Relaxed structures from a DFT study of Br on As's site in BAs (F-43m)

They can include metastable forms and reference structures, such as a clean host or a free molecule. Learned potentials proposed many of the starting structures, and made any amorphous part.

A periodic cell (As26B27Br, charge +1, net moment 1 μB), relaxed in HSE06 with forces of up to 0.10 eV/Å left:
54
Lattice="-7.1767 0 7.1767 0 7.1767 7.1767 -7.1767 7.1767 0" pbc="T T T"
B -2.396 0.002 2.393
B -4.78 2.395 2.397
B -2.39 4.786 2.405
B -0.083 2.476 2.495
B -4.7 7.093 2.494
As -3.587 3.588 3.585
As -5.993 5.968 3.601
As -8.383 8.362 3.6
B -4.79 0.012 4.792
B -7.165 2.384 4.792
B -2.383 2.4 4.782
B -9.565 4.787 4.782
B -4.776 4.792 4.782
B -0.004 4.78 4.781
B -7.171 7.182 4.797
B -2.396 7.171 4.781
B -4.785 9.566 4.797
As -5.984 3.613 5.962
As -8.372 5.98 5.976
As -3.586 5.983 5.98
As -10.738 8.371 5.962
As -5.978 8.373 5.984
As -8.369 10.767 5.981
B -4.583 2.593 7.021
B -0.186 6.989 7.032
B -7.165 4.797 7.184
B -9.555 7.188 7.183
B -4.78 7.178 7.179
B -7.174 9.571 7.178
B -2.401 9.562 7.183
B -4.79 11.95 7.184
B -9.566 11.963 7.178
As -8.38 3.599 8.346
As -10.754 5.973 8.345
As -5.974 5.992 8.372
Br -13.165 8.366 8.443
As -8.361 8.379 8.372
As -3.593 8.37 8.373
As -10.735 10.793 8.378
As -5.982 10.757 8.373
As -8.397 13.132 8.38
B -4.782 4.794 9.567
B -7.175 7.177 9.573
B -9.56 9.569 9.569
B -7.173 11.955 9.569
As -8.369 5.984 10.761
As -10.751 8.388 10.774
As -5.977 8.375 10.756
As -13.139 10.778 10.775
As -8.365 10.761 10.766
As -10.767 13.163 10.767
As -8.394 8.379 13.139
As -13.147 13.135 13.139
As -10.759 10.77 13.15

A periodic cell (As26B27Br, net moment 2 μB), relaxed in HSE06 with forces of up to 0.11 eV/Å left:
54
Lattice="-7.1767 0 7.1767 0 7.1767 7.1767 -7.1767 7.1767 0" pbc="T T T"
B -4.791 4.792 0.003
B -2.38 0.007 2.387
B -4.777 2.399 2.391
B -7.167 4.799 2.386
B -2.39 4.785 2.408
B -4.718 7.12 2.519
B -7.236 9.629 2.518
As -3.587 3.587 3.595
As -5.98 5.965 3.614
As -8.388 8.37 3.611
B -9.565 4.787 4.78
B -4.788 4.794 4.792
B -7.17 7.182 4.802
B -2.401 7.186 4.786
B -9.555 9.562 4.788
B -4.784 9.568 4.802
B -7.168 11.954 4.79
As -10.747 8.369 5.949
As -5.982 3.599 5.953
As -8.372 5.977 5.98
As -3.583 5.98 5.986
As -5.977 8.375 5.992
As -8.372 10.768 5.986
B -4.566 2.599 6.948
B -0.216 6.971 6.942
B -7.164 4.78 7.18
B -9.566 7.187 7.177
B -4.779 7.176 7.183
B -7.175 9.574 7.183
B -2.389 9.563 7.177
B -9.567 11.962 7.199
As -8.365 3.582 8.363
As -10.767 5.991 8.363
As -5.978 5.981 8.369
As -8.37 8.375 8.369
As -3.584 8.375 8.369
As -10.752 10.775 8.355
As -5.977 10.769 8.369
As -8.381 13.149 8.354
Br -13.162 8.366 8.608
B -4.787 4.774 9.563
B -7.178 7.174 9.568
B -9.574 9.566 9.564
As -5.977 8.375 10.749
As -8.371 10.771 10.746
As -10.76 13.155 10.746
As -8.369 5.984 10.77
As -10.744 8.38 10.786
As -13.151 10.784 10.789
B -4.781 7.18 11.948
B -7.174 9.569 11.948
As -8.387 8.379 13.124
As -13.151 13.148 13.128
As -10.76 10.773 13.155

A periodic cell (As26B27Br, charge -1, net moment 1 μB), relaxed in HSE06:
54
Lattice="-7.1767 0 7.1767 0 7.1767 7.1767 -7.1767 7.1767 0" pbc="T T T"
B -2.394 2.394 0.009
B -4.795 4.8 0.014
B -4.789 2.401 2.403
B -7.189 4.798 2.404
B -9.572 7.183 2.408
B -4.687 7.1 2.487
B -0.168 2.562 2.577
As -3.58 3.594 3.58
As -5.982 6 3.583
As -8.373 8.388 3.586
B -7.177 2.397 4.817
B -9.571 4.796 4.799
B -4.79 4.797 4.771
B -11.971 7.195 4.83
B -7.178 7.191 4.79
B -9.559 9.566 4.782
B -4.79 9.58 4.79
As -5.963 3.614 5.979
As -8.369 5.995 5.985
As -3.582 5.982 5.974
As -10.737 8.405 5.968
As -5.981 8.382 5.984
As -8.376 10.779 5.974
B -4.593 2.584 7.069
B -0.207 6.99 7.054
B -7.169 4.793 7.188
B -9.571 7.196 7.191
B -4.78 7.182 7.18
B -7.18 9.584 7.181
B -9.569 11.967 7.201
Br -12.957 8.199 8.155
As -8.367 3.59 8.368
As -10.744 5.969 8.376
As -5.973 5.993 8.378
As -8.37 8.392 8.378
As -3.592 8.376 8.379
As -10.75 10.797 8.381
As -5.991 10.776 8.379
As -8.401 13.151 8.378
B -9.563 4.79 9.556
B -7.176 7.189 9.58
B -9.568 9.587 9.581
B -11.961 11.969 9.584
As -8.37 5.984 10.758
As -10.772 8.386 10.762
As -5.982 8.383 10.779
As -13.167 10.771 10.762
As -8.371 10.773 10.775
As -10.776 13.173 10.781
B -9.575 7.193 11.948
B -14.341 11.963 11.958
As -13.186 13.142 13.149
As -8.395 8.363 13.154
As -10.771 10.773 13.161

A periodic cell (As26B27Br, charge -2), relaxed in HSE06 with forces of up to 0.10 eV/Å left:
54
Lattice="-7.1767 0 7.1767 0 7.1767 7.1767 -7.1767 7.1767 0" pbc="T T T"
B -2.387 2.402 0.021
B -4.8 4.807 0.025
B -4.795 2.401 2.412
B -7.197 4.801 2.406
B -9.575 7.185 2.422
B -4.702 7.106 2.505
B -0.171 2.554 2.609
As -3.583 3.59 3.583
As -5.997 6.011 3.591
As -8.366 8.411 3.59
B -7.182 2.399 4.82
B -9.584 4.802 4.81
B -4.797 4.801 4.766
B -11.977 7.197 4.845
B -7.196 7.193 4.802
B -9.567 9.556 4.784
B -4.795 9.591 4.798
As -5.969 3.621 5.98
As -8.375 5.997 5.999
As -3.59 5.987 5.975
As -10.75 8.402 5.977
As -5.989 8.386 5.988
As -8.38 10.778 5.964
B -4.601 2.584 7.067
B -0.202 6.999 7.061
B -7.183 4.782 7.198
B -9.583 7.196 7.199
B -4.79 7.186 7.188
B -7.189 9.586 7.187
B -9.57 11.968 7.203
Br -12.944 8.176 8.084
As -8.354 3.573 8.404
As -10.755 5.976 8.396
As -5.98 5.988 8.387
As -8.378 8.393 8.38
As -3.594 8.376 8.387
As -10.758 10.8 8.385
As -5.994 10.778 8.382
As -8.407 13.159 8.384
B -9.565 4.793 9.554
B -7.182 7.193 9.588
B -9.574 9.591 9.583
B -11.966 11.965 9.598
As -8.37 5.985 10.759
As -10.787 8.395 10.767
As -5.984 8.383 10.785
As -13.196 10.759 10.765
As -8.38 10.78 10.781
As -10.786 13.177 10.781
B -9.582 7.197 11.945
B -14.34 11.965 11.956
As -8.404 8.366 13.158
As -10.78 10.771 13.176
As -13.187 13.147 13.154

A periodic cell (As26B27Br), relaxed in HSE06:
54
Lattice="-7.1767 0 7.1767 0 7.1767 7.1767 -7.1767 7.1767 0" pbc="T T T"
B -4.784 2.392 2.395
B -7.181 4.785 2.394
B -2.389 4.786 2.397
B -9.568 7.172 2.396
B -0.077 2.469 2.503
B -4.702 7.102 2.505
As -3.588 3.587 3.583
As -5.987 5.974 3.592
As -8.378 8.364 3.592
B -7.172 2.391 4.806
B -9.566 4.786 4.787
B -4.783 4.795 4.777
B -11.96 7.182 4.806
B -7.171 7.181 4.793
B -9.557 9.57 4.777
B -4.784 9.567 4.794
As -5.966 3.607 5.965
As -8.369 5.984 5.977
As -3.583 5.978 5.982
As -10.743 8.387 5.964
As -5.978 8.375 5.986
As -8.373 10.77 5.981
B -4.561 2.611 7.019
B -0.217 6.963 7.022
B -7.164 4.787 7.177
B -9.565 7.188 7.176
B -4.779 7.176 7.181
B -7.177 9.574 7.182
B -2.391 9.56 7.176
B -9.566 11.962 7.192
B -4.791 11.962 7.177
As -8.372 3.591 8.351
As -10.759 5.98 8.352
As -5.973 5.983 8.371
Br -13.156 8.374 8.434
As -8.37 8.379 8.372
As -3.587 8.37 8.373
As -10.742 10.786 8.372
As -5.982 10.766 8.372
As -8.391 13.139 8.373
B -7.172 7.18 9.571
B -9.565 9.577 9.572
B -11.952 11.964 9.571
As -8.367 5.986 10.759
As -10.753 8.384 10.769
As -5.978 8.374 10.77
As -13.144 10.774 10.769
As -8.366 10.763 10.768
As -10.766 13.162 10.768
B -9.575 7.179 11.954
B -14.35 11.954 11.953
As -8.389 8.362 13.141
As -13.166 13.142 13.142
As -10.764 10.766 13.154

A periodic cell (As26B27Br), relaxed in HSE06 with forces of up to 0.21 eV/Å left:
54
Lattice="-7.1767 0 7.1767 0 7.1767 7.1767 -7.1767 7.1767 0" pbc="T T T"
B -2.386 2.384 0.001
B -4.792 4.791 0.002
B -4.781 2.394 2.392
B -7.174 4.792 2.389
B -2.389 4.786 2.408
B -9.561 7.178 2.39
B -4.721 7.122 2.514
B -7.234 9.627 2.514
As -3.589 3.586 3.589
As -5.985 5.969 3.605
As -8.384 8.367 3.605
B -7.174 2.393 4.785
B -9.566 4.786 4.785
B -4.789 4.797 4.781
B -11.958 7.179 4.785
B -7.173 7.179 4.801
B -9.555 9.563 4.78
B -4.783 9.569 4.802
As -5.975 3.605 5.954
As -8.373 5.979 5.982
As -3.583 5.979 5.984
As -10.744 8.377 5.951
As -5.978 8.374 5.991
As -8.372 10.769 5.984
B -4.547 2.622 6.949
B -0.232 6.949 6.948
B -7.164 4.781 7.178
B -9.57 7.188 7.178
B -4.779 7.175 7.183
B -7.177 9.574 7.183
B -9.566 11.962 7.198
As -8.366 3.584 8.361
As -10.767 5.988 8.361
As -5.976 5.98 8.37
As -8.372 8.376 8.37
As -3.584 8.373 8.37
As -10.752 10.776 8.36
As -5.979 10.769 8.37
As -8.381 13.149 8.36
Br -13.154 8.374 8.589
B -7.174 7.177 9.568
B -9.571 9.571 9.566
B -11.958 11.956 9.566
As -8.366 5.986 10.766
As -10.748 8.382 10.781
As -5.978 8.374 10.759
As -13.148 10.779 10.782
As -8.37 10.767 10.756
As -10.762 13.158 10.756
B -9.578 7.185 11.957
B -14.343 11.952 11.958
As -8.388 8.372 13.128
As -13.157 13.144 13.13
As -10.759 10.77 13.159

A periodic cell (As26B27Br, charge +2), relaxed in DD-RSH-CAM:
54
Lattice="-7.1767 0 7.1767 0 7.1767 7.1767 -7.1767 7.1767 0" pbc="T T T"
B -2.396 0.012 2.384
B -4.78 2.395 2.394
B -2.39 4.786 2.423
B -0.122 2.521 2.516
B -4.661 7.052 2.512
As -3.591 3.584 3.587
As -5.998 5.957 3.609
As -8.394 8.358 3.61
B -2.393 2.412 4.798
B -4.763 4.782 4.796
B -0.015 4.791 4.797
B -7.166 7.187 4.798
B -2.385 7.16 4.796
B -4.79 9.562 4.797
As -6.011 3.609 5.957
As -8.374 5.98 5.964
As -3.588 5.986 5.987
As -10.745 8.344 5.957
As -5.977 8.374 5.986
As -8.366 10.764 5.987
B -4.668 2.511 7.05
B -0.104 7.067 7.058
B -7.174 4.803 7.183
B -2.389 4.787 7.169
B -9.552 7.179 7.183
B -4.782 7.18 7.182
B -7.172 9.568 7.181
B -2.404 9.57 7.182
B -4.782 11.945 7.182
As -8.393 3.613 8.343
As -10.74 5.958 8.343
As -5.981 5.993 8.366
Br -13.156 8.369 8.419
As -8.361 8.372 8.366
As -3.594 8.377 8.366
As -10.745 10.785 8.384
As -5.975 10.756 8.366
As -8.386 13.141 8.384
B -4.791 4.797 9.561
B -7.175 7.178 9.572
B -9.56 9.558 9.56
B -7.165 11.951 9.561
As -5.978 8.375 10.747
As -8.373 10.766 10.748
As -10.759 13.158 10.749
As -8.364 5.988 10.763
As -10.74 8.39 10.785
As -13.135 10.791 10.785
B -4.785 7.181 11.943
B -7.172 9.567 11.943
B -9.566 11.962 11.951
As -8.387 8.404 13.134
As -10.759 10.768 13.141
As -13.122 13.141 13.135

A periodic cell (As26B27Br, charge +1, net moment 1 μB), relaxed in DD-RSH-CAM with forces of up to 0.10 eV/Å left:
54
Lattice="-7.1767 0 7.1767 0 7.1767 7.1767 -7.1767 7.1767 0" pbc="T T T"
B -2.396 0.003 2.393
B -4.78 2.395 2.397
B -2.39 4.786 2.406
B -0.083 2.478 2.495
B -4.699 7.092 2.495
As -3.587 3.588 3.585
As -5.993 5.969 3.6
As -8.383 8.361 3.599
B -4.789 0.012 4.791
B -7.166 2.384 4.791
B -2.383 2.4 4.783
B -9.565 4.787 4.782
B -4.776 4.792 4.782
B -0.004 4.78 4.782
B -7.171 7.182 4.797
B -2.396 7.171 4.782
B -4.785 9.566 4.798
As -5.986 3.613 5.962
As -8.373 5.98 5.974
As -3.586 5.982 5.981
As -10.739 8.369 5.962
As -5.978 8.374 5.984
As -8.369 10.767 5.981
B -4.587 2.589 7.022
B -0.183 6.991 7.033
B -7.165 4.798 7.184
B -9.555 7.188 7.183
B -4.78 7.178 7.179
B -7.174 9.571 7.178
B -2.402 9.562 7.183
B -4.79 11.949 7.184
B -9.566 11.963 7.179
As -8.38 3.599 8.344
As -10.753 5.973 8.344
As -5.973 5.992 8.372
Br -13.163 8.367 8.444
As -8.361 8.379 8.372
As -3.593 8.37 8.373
As -10.737 10.792 8.379
As -5.982 10.757 8.373
As -8.395 13.133 8.38
B -4.782 4.793 9.568
B -7.175 7.177 9.573
B -9.56 9.569 9.569
B -7.173 11.956 9.569
As -8.368 5.984 10.761
As -10.752 8.388 10.774
As -5.977 8.375 10.756
As -13.138 10.778 10.775
As -8.366 10.762 10.765
As -10.767 13.163 10.765
As -8.394 8.381 13.139
As -10.759 10.77 13.149
As -13.145 13.136 13.139

A periodic cell (As26B27Br, net moment 2 μB), relaxed in DD-RSH-CAM with forces of up to 0.11 eV/Å left:
54
Lattice="-7.1767 0 7.1767 0 7.1767 7.1767 -7.1767 7.1767 0" pbc="T T T"
B -4.79 4.792 0.003
B -2.381 0.007 2.388
B -4.776 2.399 2.392
B -7.166 4.799 2.387
B -2.39 4.786 2.409
B -4.719 7.121 2.515
B -7.236 9.628 2.514
As -3.587 3.587 3.595
As -5.979 5.966 3.612
As -8.386 8.37 3.609
B -9.565 4.787 4.779
B -4.788 4.794 4.793
B -7.17 7.183 4.802
B -2.401 7.186 4.787
B -9.555 9.562 4.789
B -4.785 9.567 4.801
B -7.168 11.954 4.792
As -5.984 3.598 5.954
As -8.371 5.977 5.978
As -3.583 5.981 5.987
As -10.747 8.368 5.95
As -5.977 8.375 5.992
As -8.372 10.768 5.987
B -0.212 6.976 6.948
B -4.57 2.594 6.953
B -7.165 4.781 7.18
B -9.565 7.186 7.178
B -4.779 7.176 7.183
B -7.175 9.573 7.183
B -2.39 9.564 7.177
B -9.567 11.962 7.2
As -8.365 3.583 8.361
As -10.766 5.99 8.361
As -5.978 5.981 8.369
As -8.369 8.375 8.369
As -3.585 8.375 8.369
As -10.753 10.775 8.357
As -5.977 10.768 8.369
As -8.38 13.15 8.356
Br -13.162 8.366 8.596
B -4.788 4.775 9.563
B -7.178 7.174 9.568
B -9.573 9.566 9.564
As -5.977 8.375 10.749
As -8.371 10.771 10.746
As -10.76 13.155 10.746
As -8.369 5.985 10.77
As -10.746 8.38 10.784
As -13.152 10.782 10.787
B -4.782 7.18 11.948
B -7.174 9.568 11.948
As -8.387 8.381 13.125
As -13.149 13.149 13.129
As -10.76 10.773 13.153

A periodic cell (As26B27Br, charge -1, net moment 1 μB), relaxed in DD-RSH-CAM with forces of up to 0.11 eV/Å left:
54
Lattice="-7.1767 0 7.1767 0 7.1767 7.1767 -7.1767 7.1767 0" pbc="T T T"
B -2.394 2.394 0.01
B -4.795 4.799 0.016
B -4.789 2.401 2.403
B -7.189 4.798 2.404
B -9.572 7.183 2.409
B -4.688 7.1 2.488
B -0.165 2.559 2.576
As -3.58 3.594 3.58
As -5.983 6 3.583
As -8.372 8.387 3.586
B -7.176 2.397 4.816
B -9.571 4.796 4.798
B -4.79 4.796 4.77
B -11.971 7.196 4.83
B -7.178 7.191 4.791
B -9.559 9.565 4.782
B -4.79 9.58 4.792
As -5.966 3.614 5.977
As -8.37 5.995 5.984
As -3.582 5.982 5.974
As -10.738 8.403 5.969
As -5.981 8.382 5.984
As -8.376 10.779 5.972
B -4.596 2.581 7.07
B -0.202 6.993 7.056
B -7.169 4.794 7.188
B -9.571 7.196 7.192
B -4.779 7.181 7.18
B -7.18 9.584 7.181
B -9.569 11.967 7.202
Br -12.965 8.206 8.163
As -8.366 3.589 8.366
As -10.744 5.97 8.375
As -5.973 5.993 8.377
As -8.369 8.392 8.378
As -3.592 8.376 8.379
As -10.751 10.796 8.382
As -5.991 10.775 8.379
As -8.4 13.152 8.379
B -9.562 4.79 9.556
B -7.176 7.188 9.579
B -9.568 9.586 9.581
B -11.961 11.969 9.584
As -8.369 5.984 10.757
As -10.772 8.387 10.762
As -5.981 8.382 10.778
As -13.166 10.77 10.762
As -8.371 10.773 10.774
As -10.776 13.173 10.78
B -9.575 7.193 11.948
B -14.341 11.963 11.958
As -13.183 13.143 13.149
As -8.395 8.365 13.153
As -10.772 10.773 13.16

A periodic cell (As26B27Br, charge -2), relaxed in DD-RSH-CAM with forces of up to 0.10 eV/Å left:
54
Lattice="-7.1767 0 7.1767 0 7.1767 7.1767 -7.1767 7.1767 0" pbc="T T T"
B -2.388 2.401 0.021
B -4.8 4.806 0.026
B -4.794 2.401 2.413
B -7.196 4.801 2.406
B -9.577 7.186 2.421
B -4.702 7.106 2.506
B -0.167 2.551 2.606
As -3.585 3.589 3.582
As -5.997 6.011 3.591
As -8.365 8.407 3.59
B -7.181 2.398 4.818
B -9.585 4.803 4.809
B -4.796 4.801 4.766
B -11.977 7.197 4.845
B -7.195 7.192 4.804
B -9.567 9.556 4.784
B -4.794 9.589 4.8
As -5.971 3.62 5.978
As -8.375 5.997 5.997
As -3.59 5.987 5.973
As -10.751 8.4 5.978
As -5.989 8.386 5.989
As -8.38 10.778 5.963
B -4.604 2.581 7.069
B -0.199 7.002 7.062
B -7.182 4.783 7.197
B -9.581 7.196 7.2
B -4.789 7.186 7.187
B -7.189 9.586 7.187
B -9.571 11.969 7.204
Br -12.958 8.187 8.099
As -8.354 3.574 8.399
As -10.755 5.976 8.394
As -5.979 5.99 8.387
As -8.377 8.393 8.38
As -3.595 8.376 8.387
As -10.758 10.799 8.386
As -5.994 10.777 8.382
As -8.407 13.159 8.385
B -9.564 4.793 9.555
B -7.182 7.193 9.588
B -9.573 9.59 9.583
B -11.966 11.966 9.597
As -8.369 5.987 10.758
As -10.787 8.396 10.767
As -5.982 8.382 10.783
As -13.193 10.759 10.766
As -8.38 10.78 10.779
As -10.787 13.178 10.779
B -9.582 7.197 11.945
B -14.34 11.966 11.956
As -8.403 8.368 13.156
As -10.78 10.772 13.175
As -13.184 13.147 13.154

A periodic cell (As26B27Br), relaxed in DD-RSH-CAM with forces of up to 0.15 eV/Å left:
54
Lattice="-7.1767 0 7.1767 0 7.1767 7.1767 -7.1767 7.1767 0" pbc="T T T"
B -4.782 2.394 2.394
B -7.179 4.787 2.395
B -2.389 4.786 2.396
B -9.566 7.173 2.396
B -0.082 2.472 2.506
B -4.694 7.096 2.51
As -3.587 3.588 3.584
As -5.986 5.975 3.595
As -8.378 8.365 3.595
B -7.174 2.391 4.8
B -9.566 4.786 4.784
B -4.785 4.791 4.778
B -11.958 7.181 4.8
B -7.173 7.18 4.795
B -9.561 9.569 4.781
B -4.783 9.569 4.794
As -5.976 3.605 5.965
As -8.37 5.983 5.975
As -3.583 5.979 5.979
As -10.745 8.379 5.965
As -5.978 8.374 5.986
As -8.373 10.77 5.98
B -4.573 2.601 7.019
B -0.205 6.976 7.022
B -7.168 4.789 7.176
B -9.563 7.186 7.176
B -4.778 7.174 7.181
B -7.177 9.574 7.181
B -2.393 9.564 7.176
B -9.566 11.963 7.189
B -4.788 11.959 7.177
As -8.373 3.592 8.35
As -10.759 5.979 8.35
As -5.974 5.983 8.373
Br -13.154 8.371 8.436
As -8.369 8.379 8.373
As -3.586 8.37 8.372
As -10.743 10.784 8.373
As -5.983 10.766 8.372
As -8.388 13.142 8.373
B -7.174 7.178 9.571
B -9.566 9.575 9.573
B -11.953 11.962 9.571
As -8.368 5.983 10.761
As -10.754 8.383 10.772
As -5.978 8.374 10.767
As -13.146 10.773 10.77
As -8.367 10.764 10.763
As -10.765 13.161 10.764
B -9.572 7.18 11.956
B -14.348 11.957 11.956
As -8.387 8.371 13.141
As -13.157 13.144 13.142
As -10.763 10.766 13.152
